The (100) facet of MgHg2Zn2Te5 [I-4m2] (8.9 Å film) was studied in r2SCAN, where its calculated VBM–CBM gap equals 1.3 eV. The (100) surface of In3SbTe2 [Immm] (4.3 Å film) was studied in SCAN+rVV10, where its calculated VBM–CBM gap equals 0.0 eV. HfTiMnRu [F-43m] was studied in PBEsol, where its calculated VBM–CBM gap equals 0.0 eV. Within HSE03, the (001) facet of Ca2ScO3 [Immm] (9.9 Å film) is found to have a calculated VBM–CBM gap of 0.0 eV. Within PBEsol, the (100) facet of Ag3PSe4 [Pmn21] (15.7 Å film) is found to have a calculated VBM–CBM gap of 0.8 eV. Within HSE06, SrCaSiGeN2 [Pm] is found to have a calculated VBM–CBM gap of 0.0 eV. Within HISS, the (100) facet of AgPS [Pnma] (5.9 Å film) is found to have a calculated VBM–CBM gap of 1.0 eV. Within HISS, the (010) facet of barium metavanadate [C2/m] (3.7 Å film) is found to have a calculated VBM–CBM gap of 5.1 eV. Within LDA, PbSn4Te5 [I4/m] is found to have a calculated VBM–CBM gap of 0.2 eV. Within PBEsol+DMFT, the (100) facet of MgLaRhSi2 [I-4m2] (4.1 Å film) is found to have a calculated VBM–CBM gap of 0.0 eV. Within HSE06, NbCoGe [F-43m] is found to have a calculated VBM–CBM gap of 1.7 eV. The (001) surface of AgCu3 [Imma] (7.4 Å film) was studied in r2SCAN, where its calculated VBM–CBM gap equals 0.0 eV. Within HSE06, AuGaSe2 [Pna21] is found to have a calculated VBM–CBM gap of 1.9 eV. Within PBEsol, CaSnHgO2Cl2 [Cm] is found to have a calculated VBM–CBM gap of 2.2 eV. wurtz-stannite AgCd2GaSe4 [Pmn21] was studied in HSE06, where its calculated VBM–CBM gap equals 1.5 eV. Experiment gives it a band gap of 1.7 eV (293 K, optical absorption edge). Within PBEsol, the (11-20) facet of In5NP2Sb2 [R3m] (4.2 Å film) is found to have a calculated VBM–CBM gap of 1.5 eV.